Formula	Symmetry	System	Method	Remark	Result	expt.
SnSi₅	P3m1	on the lattice of GeSi5	PET-MAD-S 1.6 (machine-learned potential)	-	stiffness matrix element C44 38.60 GPa	-
YIn₂N₃	C2/c	-	r2SCAN	-	average In-site bond length (6 nearest neighbors) 2.360 angstrom	-
fluorite-type cobalt disilicide	-	-0.5% biaxial strain in the (111) plane	GFN1-xTB (tight binding)	-	average volume per atom 14 Å^3/atom	unstrained CoSi2 (Fm-3m): volume 12.87 Å³/atom (diffraction)
CdMg₄SSe₄	Imm2	-	PBEsol+U	-	directionally averaged hole effective mass (harmonic mean) 0.516 m₀	-
AuNiSb₂	P3̄m1	-	PET-OMat-S (machine-learned potential)	-	formation energy per atom -0.2 eV per atom	-
W₃Mo₄	Fmmm	-	PBE	-	density of states N(E) averaged over approximately EF ± 0.2 eV 0.570 states/eV per atom	-
Fe₃PtNi₄	P4/mmm	-0.5% uniaxial strain along [001]	MACE-MPA-0 (machine-learned potential)	-	strain-induced change in total energy 0.187 meV per atom; uniaxial stress (tension positive) -1.007 GPa	-
SrPbSn₂Se₆	P4/mmm	-	PBE	-	calculated electronic band gap 0.0 eV	-
CdPbSSe	R3m	-0.8% biaxial strain in the (0001) plane	PBEsol	-	strain-induced change in total energy 0.971 meV per atom; direction-averaged in-plane stress σip (positive for tension) -0.747 GPa	-
LaY3O6	R3	+2.4% biaxial strain in the (0001) plane	PBEsol	-	perpendicular strain ε⊥ along the (0001) normal -2.452 %	-
ordered W₀.₅Mo₀.₅Se₂	P6̄m2	-0.75% biaxial strain in the (0001) plane	LDA	-	average volume per atom 19 Å^3/atom	-
Bi₂Sb₄Se₆Te₃	-	2D sheet, -2.4% biaxial strain in its plane	PBE	-	electron affinity 4.5 eV	-
SrCaSn₂O₆	I4̄2m	-	rigid-ion Morse (force field)	-	average volume per atom 13 Å^3/atom	-
K₂InCoF₆	Fm3̄m	-	PBE	-	density of states N(E) averaged over approximately EF ± 0.2 eV 0.901 states/eV per atom; spin polarization near the Fermi level -93.09 %; maximum site-projected spin moment 2.349 μ_B	-
L12 LaPd₃	Pm3̄m	-	LDA (VWN)	-	mean Fermi velocity ⟨vF⟩ 7.491 10⁵ m/s	-
MnZn	Pm3̄m	-	r2SCAN	not the ground state	density of states N(E) averaged over approximately EF ± 0.2 eV 0.493 states/eV per atom; mean Fermi velocity ⟨vF⟩ 6.313 10⁵ m/s; spin polarization near the Fermi level -41.19 %; maximum site-projected spin moment 3.801 μ_B	Mn0.50Zn0.50 (alloy, β1, CsCl type, Pm-3m): ordered moment 3.4 μB (for Mn, canted, total Mn moment, neutron diffraction)
palladium sulfide	P6₃mc	-	LDA	doubtful: it includes the strain energy of another functional's geometry	total-energy difference E − E_P42/m 321.0 meV per atom	-
CsNa₂CuTe₂	P4mm	-	PET-MAD-S 1.6+D3(BJ) (machine-learned potential)	-	average volume per atom 36 Å^3/atom	-
perovskite NdNiO₃	Pnma	-	PBE+U	-	formation energy per atom -2.4 eV per atom	-
selenium	P3₁21	-	PBE+D3(BJ)	-	bulk modulus B 28 GPa	bulk modulus 9.097 GPa
Sn₂SbBr	P6̄m2	on the lattice of Sn2SbCl	PET-OMAD-S (machine-learned potential)	-	Hill shear modulus 11.66 GPa; modulus of elasticity (Hill average) 32.32 GPa; stiffness matrix element C11 54.07 GPa; stiffness matrix element C12 40.19 GPa; stiffness matrix element C13 45.84 GPa; stiffness matrix element C33 55.56 GPa	-
ZrSnO₄	C2	+1.5% biaxial strain in the (001) plane, other dimensions held	HSE06@PBE	doubtful: a control may not isolate what it is meant to, or may not be quite as described	calculated Eg^dir 4.276 eV	-
Bi2O2Se	I4/mmm	+2.4% biaxial strain in the (110) plane	HSE06@PBE	-	calculated Eg^dir 1.985 eV	-
Sr2NbSnO6	P4/mmm	-	PBE	-	average volume per atom 14 Å^3/atom	-